First-principles data

## TaNb$_4$Mo (space group Cmmm), -1% axial strain in the [100] direction
vdW-DF3-opt2 results
calculated electronic band gap: 0.0 eV

## spinel CdIn2O4 (space group Fd-3m), +2% biaxial strain in the (110) plane
HSE03 results
calculated electronic band gap: 2.1 eV

## Sc$_3$CoAu$_2$ (space group P4/mmm), lattice parameters set to Sc$_3$CoPd$_2$ values
HSE results
calculated electronic band gap: 0.0 eV

## Sr$_2$AlO$_3$H (space group I4mm)
GGA-PBEsol results
calculated electronic band gap: 3.7 eV

## WZrC$_2$ (space group P-6)
r2SCAN+SOC results
calculated electronic band gap: 0.0 eV

## Ag$_2$CdGeSe$_2$S$_2$ (space group C2)
HSE results
calculated electronic band gap: 1.3 eV

## Y$_2$Ge$_2$O$_7$ (space group C2/m), +2% (001) biaxial strain
GW (G0W0 from r2SCAN) results
calculated electronic band gap: 6.3 eV

## Ti$_6$PdAs$_2$ (space group P-62m)
LDA results
calculated electronic band gap: 0.0 eV

## SrMg2Si2 (space group I4/mmm), on the lattice of BaMg2Si2
HISS+SOC results
calculated electronic band gap: 0.0 eV

## ZrPbTe (space group P4/nmm), on the lattice of ZrGeTe
GGA-PBEsol results
calculated electronic band gap: 0.0 eV

## stannite Cu$_2$CdSiTe$_4$, +1% (001) biaxial strain
GGA-PBEsol results
calculated electronic band gap: 0.3 eV

## HfS$_2$ (space group R-3m), 0.5 GPa
GW (G0W0 from r2SCAN) results
calculated electronic band gap: 2.1 eV
experimental value: HfS2 (1T layered, P-3m1) at ambient pressure: band gap = 2.0 eV

## BaAsF (space group Cmcm), -2% (001) biaxial strain
HSEsol+SOC results
calculated electronic band gap: 0.0 eV

## Ga$_2$AlN$_2$P (space group Imm2)
WC results
remark: doubtful: the gap is so narrow that the bands may be crossed or inverted
calculated electronic band gap: 0.1 eV

## ZrNb$_3$C$_2$N$_2$ (space group P4/mmm), lattice parameters set to TiNb$_3$C$_2$N$_2$ values
HSE results
calculated electronic band gap: 0.0 eV

## Al$_2$CO (space group I-42d), -1% axial strain in the [100] direction
HSE results
calculated electronic band gap: 2.8 eV

## NaLi$_3$S$_2$ (space group P-4m2)
DD-r2SCANH results
calculated electronic band gap: 5.5 eV

## β-cristobalite-type GeO$_2$ (space group I-42d)
HSE results
calculated electronic band gap: 5.7 eV
experimental value: GeO2 (rutile, P42/mnm): band gap = 4.68 eV

## SrAg$_2$O$_2$ (space group I4$_1$/amd)
HSE results
calculated electronic band gap: 2.7 eV

## HfCu$_3$S$_4$ (space group P-43m), lattice parameters set to HfAg$_3$S$_4$ values
HISS results
calculated electronic band gap: 0.0 eV

## Mg$_3$Y$_2$Zr (space group P4/mmm)
HISS+SOC results
calculated electronic band gap: 0.0 eV

## fergusonite LuNbO$_4$ (space group C2/c), +2.4% uniaxial deformation along [100], cell otherwise fixed
r2SCAN+D3(BJ)-ATM results
calculated electronic band gap: 4.2 eV

## BaIrGe$_2$ (space group R-3m)
HSE results
calculated electronic band gap: 0.0 eV

## TiReSSe$_3$ (space group P3m1)
HSE06+D3(BJ) results
calculated electronic band gap: 0.0 eV

## TlZnRhI$_6$ (space group P312)
HSE results
calculated electronic band gap: 2.0 eV

## AlGaS2Te (space group Cc)
r²SCAN results
calculated electronic band gap: 2.4 eV

## LaAgZn$_2$Al (space group Imm2)
HISS results
calculated electronic band gap: 0.0 eV

## Na2PtO2 (space group P-3m1)
HSE results
calculated electronic band gap: 0.0 eV

## Sn$_2$GeSe$_3$ (space group P3m1), -0.8% (11-20) biaxial strain
r²SCAN results
calculated electronic band gap: 0.3 eV

## PbCdSnTe$_3$ (space group P3m1)
HSE results
remark: doubtful
calculated electronic band gap: 0.2 eV

## LiCd$_2$AlO$_4$ (space group I-42m), lattice parameters set to LiZn$_2$AlO$_4$ values
DD-r2SCANH results
calculated electronic band gap: 4.3 eV

## LaYO$_3$ (space group Imma)
HSE results
calculated electronic band gap: 5.2 eV